K3SmGa3B12S12I (P6322): calculated and measured properties

Lattice constant a
- calculated, HSE06: 12.96 Å
- calculated, optB88-vdW: 12.87 Å
- calculated, PBE0: 12.95 Å
- calculated, SCAN: 12.91 Å
- calculated, r²SCAN: 12.94 Å
- calculated, r2SCAN0: 12.88 Å
- calculated, PBEsol: 12.94 Å
- calculated, RPBE: 13.23 Å
- calculated, revPBE: 13.21 Å
- calculated, rVV10: 12.87 Å
- calculated, r2SCAN+D4: 12.85 Å
- calculated, PBE: 13.05 Å
- calculated, LDA: 12.76 Å
- calculated, HSEsol: 12.87 Å
- lab: 12.921 Å (293 K, diffraction)

Lattice constant c
- calculated, HSE06: 9.337 Å
- calculated, AM05: 9.225 Å
- calculated, r2SCANh: 9.313 Å
- calculated, r²SCAN: 9.311 Å
- calculated, PBE: 9.358 Å
- calculated, LDA: 9.037 Å
- calculated, optB86b-vdW: 9.291 Å
- calculated, PBEsol: 9.156 Å
- calculated, PBE0: 9.333 Å
- calculated, RPBE: 9.5 Å
- calculated, rev-vdW-DF2: 9.288 Å
- calculated, BLYP: 9.544 Å
- calculated, LAK: 9.413 Å
- calculated, optB88-vdW: 9.352 Å
- lab: 9.318 Å (293 K, diffraction)

Band gap
- calculated, PBEsol with Hubbard-I f levels, on the r2SCAN structure: 1.70 eV
- lab: 2.35 eV (optical gap, diffuse reflectance)

Volume
- calculated, PBE0: 21.17 Å³/atom
- calculated, revTPSS: 21.22 Å³/atom
- calculated, optB88-vdW: 20.95 Å³/atom
- calculated, HSE06: 21.21 Å³/atom
- calculated, PBE: 21.58 Å³/atom
- calculated, PBEsol: 20.73 Å³/atom
- calculated, r2SCANh: 21.03 Å³/atom
- calculated, optB86b-vdW: 20.77 Å³/atom
- calculated, vdW-DF3-opt2: 20.68 Å³/atom
- calculated, SCAN: 20.94 Å³/atom
- calculated, r²SCAN: 21.1 Å³/atom
- calculated, r2SCAN0: 20.9 Å³/atom
- calculated, MS2: 21.04 Å³/atom
- calculated, LDA: 19.89 Å³/atom
- lab: 21.05 Å³/atom (293 K, diffraction)